crystal & symmetry & system & functional & remark & volume [Å³ per atom] & experiment \\
\hline
tetragonal Pt$_{2}$SeTe & P4/mmm, no. 123 & - & MACE-MPA-0 (machine-learned potential) & - & 20.6 & - \\
orthorhombic Mg$_{2}$N$_{4}$SiTi & Pmn2$_{1}$, no. 31 & +0.5% biaxial strain in the (001) plane & HSE06 hybrid DFT & - & 11.5 & - \\
cubic O$_{6}$PtSr$_{2}$V & Fm$\bar{3}$m, no. 225 & - & r2SCAN meta-GGA & - & 12.1 & - \\
orthorhombic Co$_{2}$Fe$_{4}$Ni$_{3}$Pt & Amm2, no. 38 & at 9 GPa & PET-OMat-S (machine-learned potential) & - & 10.6 & - \\
trigonal Cl$_{6}$Mn$_{2}$Pb & P$\bar{3}$1m, no. 162 & +2% uniaxial strain along [0001] & DFT (PBEsol) & - & 24.9 & - \\
Mn3Sn & Fm-3m & - & r²SCAN+rVV10 & not the ground state; doubtful & 16.0 & Mn3Sn (P63/mmc): volume = 15.77 Å³/atom (diffraction) \\
rhombohedral Be$_{2}$MgS$_{5}$Zn$_{2}$ & R3m, no. 160 & - & GAM & - & 18.8 & - \\
inverse perovskite Ca$_{3}$OSn & - & +1.5% uniaxial strain along [111] & r²SCAN-L & - & 22.5 & unstrained Ca3OSn (Pm-3m): volume = 22.59 Å³/atom (diffraction) \\
C5H7N11O6 & P-1 & - & PET-OMAD-S+D3(BJ) (machine-learned potential) & - & 9.9 & volume = 9.97 Å³/atom (150 K, diffraction) \\
Cs3RbIr2Cl2Br10 & Pmm2 & at 4 GPa & DFT (PBEsol) & - & 26.5 & - \\
monoclinic AgCNO & P2$_{1}$/m, no. 11 & at 4.5 GPa & rev-vdW-DF2 & - & 12.8 & AgCNO (P21/m) at ambient pressure: volume = 14.89 Å³/atom (diffraction) \\
tetragonal Ag$_{3}$In$_{2}$Sn$_{2}$ & I4mm, no. 107 & -1% biaxial strain in the (001) plane & PET-OMat-S (machine-learned potential) & - & 23.0 & - \\